Simulation summary

According to DFT-LDA, Ba₄SbP in P4/mmm has an E_f of -0.90 eV atom⁻¹. According to PET-OMat-S (machine-learned potential), Hf₃Ni₂Ga in P4/mmm has a Voigt–Reuss–Hill shear modulus of 37.00 GPa, a Hill-averaged Young's modulus of 101.2 GPa, an elastic modulus C11 of 166.6 GPa, an elastic modulus C12 of 112.3 GPa, an elastic modulus C13 of 103.4 GPa and an elastic modulus C33 of 171.8 GPa. According to r²SCAN, Y8Si5C in I-4 (+2.4% biaxial strain in the (001) plane) has a unit cell dimension a of 8.789 Å, a c-axis lattice parameter of 8.781 Å, a ρ of 4.229 g/cm³, a mean nearest-neighbour (NN) spacing of 2.759 Å, a min. Y–1NN distance of 2.592 Å and a largest Y–ligand distance in the first coordination shell of 3.654 Å. At the r²SCAN level, B₂AsSb in P-4m2 (under +4.5% shear between [100] and [001]) shows a strain energy of 12.61 meV atom⁻¹ and a shear stress of 5.650 GPa. According to PET-MAD-S 1.6 (machine-learned potential), ZrV₄Hf in F-43m (at the lattice parameters of ZrV₄W) has a min. optical phonon freq. at Γ (imag. as negative) of 142.5 cm-1. According to rVV10, WMoTe₄ in Cmm2 has an average volume per atom of 27.1 Å³ per atom. According to GGA-PBEsol, Ca₂Ga₄SO₇ in R3m has a Debye temperature ΘD from the average sound velocity of 365.7 K. According to r2SCAN-L, Ta10AgAu in C2/m has a calculated VBM–CBM gap of 0.00 eV. According to r²SCAN, InAl2NP2 in Imm2 has a unit cell dimension a of 3.769 Å, a b of 11.06 Å, a c-axis lattice parameter of 5.256 Å, a ρ of 3.710 g/cm³, a mean nearest-neighbour (NN) spacing of 2.098 Å and a min. P–1NN distance of 2.352 Å. At the BEEF-vdW level, Ni₅GaAs in P4/mmm shows an average volume per atom of 12.5 Å³ per atom. According to DFT-LDA, wurtzite ZnS in P6₃mc has a min. optical phonon freq. at Γ (imag. as negative) of 71.86 cm-1. According to optB86b-vdW, Ni₄MnGe₃ in Im-3m (remark: not the ground state) has a net spin moment of 0.48 μ_B/atom. At the r²SCAN level, Nb₅Ru in P4/mmm (uniaxial ε_[100] = +1.6%, ε⊥ = 0) shows an average DOS within approximately ±0.2 eV of the Fermi level of 0.778 states/eV per atom, a strain energy of 3.866 meV atom⁻¹ and a uniaxial stress (tension positive) of 4.534 GPa. Measurements on BaNb2O6 (phase not stated) find a density of 5.44 g/cm³. According to r²SCAN, BaNb₂O₆ in C2/m has a ρ of 4.929 g/cm³, a mean nearest-neighbour (NN) spacing of 1.959 Å, a unit cell dimension a of 9.911 Å, a b of 3.909 Å, a c-axis lattice parameter of 7.851 Å and a β angle of the conventional unit cell of 111.8 deg. At the rSCAN level, LaZnCd in P63/mmc (remark: doubtful: it includes the strain energy of another functional's geometry) shows an E_f of -0.37 eV atom⁻¹. According to AM05, Ti₃FeAl₄ in P4/mmm (remark: doubtful: it includes the strain energy of another functional's geometry) has an E_f of -0.40 eV atom⁻¹. According to r²SCAN, Ir₃Se₈ in R-3 has an incompressibility of 97 GPa. As measured, CaMoO4 (I41/a) has a band gap of 3.87 eV (powder, optical band gap). At the evGW@r2SCAN level, scheelite-type CaMoO₄ shows a calculated VBM–CBM gap of 6.35 eV. At the BEEF-vdW level, Mg2SiGe2 in Cm shows an E_f of 0.10 eV atom⁻¹. According to HSE, BaLaCd2Sn2 in P-3m1 (on the lattice of BaLaAu2Sn2) has an average DOS within approximately ±0.2 eV of the Fermi level of 0.401 states/eV per atom. At the MACE-MPA-0 (machine-learned potential) level, CaY₂SnO₆ in R3 (biaxially strained by +4.5% in the (10-10) plane, cell otherwise fixed) shows a min. optical phonon freq. at Γ (imag. as negative) of 112.5 cm-1. According to AM05, Ti3Zn2Ga in P-3m1 (on the lattice of Sc3Zn2Ga) has an average DOS within approximately ±0.2 eV of the Fermi level of 1.093 states/eV per atom. Measurements on unstrained InSbSe3 (α, orthorhombic) find a band gap of 1.1 eV. At the r2SCAN+D4 level, InSbSe₃ in Cmc2₁ (uniaxially strained by +3% along [100]) shows a calculated VBM–CBM gap of 0.30 eV. At the GGA-PBEsol level, Zr2AgGa in P4/mmm shows a bulk resistivity × MFP, basal plane of 7.514 10⁻¹⁶ Ω m², a Poisson's ratio from the Hill-averaged bulk and shear moduli of 0.331, a longitudinal wave velocity of the polycrystalline aggregate of 4.701 km/s, an aggregate shear-wave velocity VS of 2.362 km/s and a Debye temperature ΘD from the average sound velocity of 298.1 K.